compound  symmetry  case  measured  theory  remark  result
RbCrSe2  P-3m1  -  -  SevenNet-0 (machine-learned potential)  -  bulk modulus B0 43 GPa
HfCo6Zn5  Cmmm  -  -  r2SCAN  doubtful: it includes the strain energy of another functional's geometry  enthalpy of formation 0.02 eV atom⁻¹
RaFeTeO6  #149  -  -  LDA+U  -  maximum spin magnetic moment on a single atom 3.800 μ_B
Ta2CrSe4Te2  #156  -  -  LDA  not the ground state; doubtful  average DOS within approximately ±0.4 eV of the Fermi level 0.650 states/eV per atom
CsK2Br3  #139  -  -  r2SCAN  -  c44 3.90 GPa; Poisson's ratio (Voigt–Reuss–Hill average) 0.289; aggregate compressional wave velocity VP 2.744 km/s; aggregate shear-wave velocity VS 1.494 km/s; elastic Debye temperature θD 143.8 K
CoGa4Al  #140  Pb_Al defect, 1 out of 4  -  LDA  doubtful: it includes the strain energy of another functional's geometry  ΔE_sub 1.56 eV
Al5N3O3  Pmm2  S substituting for O (2-fold site), 1 in 12  -  SevenNet-l3i5 (machine-learned potential)  -  ΔE_sub 3.48 eV
Zr2RuPt3Si4  #115  neutral Vac_Pt defect (5-fold site), supercell of 30 atoms  -  r2SCAN  -  mean radial displacement of the defect's first coordination shell (positive outward) -0.190 Å; largest displacement of a host atom 0.219 Å
(001) SrNiO3 surface  #62  8.0 Å thin film  -  PBEsol  -  work function 5.99 eV
(100) YZnRhGe2 surface  #119  8.0 Å thin film  -  AM05  -  work function 3.41 eV
LaAl4  #71  Hf_La defect, 1 out of 5  -  optB86b-vdW  doubtful: it includes the strain energy of another functional's geometry  ΔE_sub 2.57 eV
MnRh2S4  #141  Pt_Rh defect, 1 out of 8  -  AM05+U  doubtful  total magnetization of the cell 0.222 μ_B; maximum spin magnetic moment on a single atom 4.413 μ_B
CoCr2Te4  -  (001) film, about 12 Å thick (on the ordered crystal's own axes), with S for the outermost Te  -  HSE06  -  work function 5.04 eV
HfZrCSb  P-3m1  -  -  r2SCAN+SOC  -  average DOS within approximately ±0.2 eV of the Fermi level 0.460 states/eV per atom
(010) KO3I surface  #11  6.4 Å thin film  -  PBEsol  -  ionisation energy 6.64 eV
(11-20) MoNi2Si3 surface  #160  5.6 Å thin film  -  PBEsol  -  average DOS within approximately ±0.2 eV of the Fermi level 0.814 states/eV per atom
Y4Zr3O12  #2  -  -  r2SCAN  -  theoretical band gap 4.69 eV
(100) Ti2Ni2Sn surface  #136  6.7 Å thin film  -  r2SCAN  -  work function 3.93 eV
CsRb2Cr3Se6  #8  -  -  r2SCAN  -  volume per atom 25.4 A^3/atom
W3Mo5  #25  vanadium-on-molybdenum substitution (site 3 of 5), 1 out of 20  -  r2SCAN  -  ΔE_sub -0.49 eV
BiNbO4  P-1  S substituting for O (site 6 of 8), 1 in 16  BiNbO4 (P-1): optical gap = 3.36 eV (at an unstated temperature, by diffuse reflectance, on a polycrystal)  r2SCANh  -  theoretical widest DOS gap near the Fermi level EF 3.322 eV; theoretical energy of the lowest unoccupied state relative to the highest occupied state 3.322 eV
Ca2CdSbBr3  #123  -  -  mBEEF  -  average DOS within approximately ±0.4 eV of the Fermi level 0.198 states/eV per atom
Sn7Ge4Si  #156  neutral Vac_Ge defect (site 2 of 4), 36-atom supercell, elemental reference states  -  r2SCAN  -  defect formation enthalpy ΔHf 2.06 eV
Zn3SSeTe  #44  -  -  PBEsol  -  enthalpy of formation -0.59 eV atom⁻¹
(111) TaH2 surface  #225  10.4 Å thin film  -  r2SCAN  -  work function 4.06 eV
(100) Cd2Zn3S2Se3 surface  #44  6.0 Å thin film  -  HSE06  -  theoretical band gap 2.52 eV
BiTaO4  P-1  Pd substituting for Ta (site 1 of 2), 1 in 4  -  SCAN+rVV10  -  total magnetization of the cell 1 μ_B; maximum spin magnetic moment on a single atom 0.243 μ_B
HfSi2C3  #44  La_Hf defect, 1 out of 9  -  PBEsol  -  theoretical energy of the lowest unoccupied state relative to the highest occupied state 0.000 eV
TaVAl  Imma  neutral Ta-on-V antisite, 36-atom cell  -  HSE06  -  average DOS within approximately ±0.4 eV of the Fermi level 0.549 states/eV per atom
HfTiSnSe3S3  #8  -  -  GAM  doubtful: it includes the strain energy of another functional's geometry  enthalpy of formation -0.59 eV atom⁻¹
YRu6As4  P-6m2  Pb substituting for As (9-fold site), 1 in 12  -  r2SCAN+SOC  doubtful: it includes the strain energy of another functional's geometry  ΔE_sub 3.33 eV
TiCuAl4  #139  Hf_Ti defect, 1 out of 4  -  PBEsol  -  average DOS within approximately ±0.4 eV of the Fermi level 0.810 states/eV per atom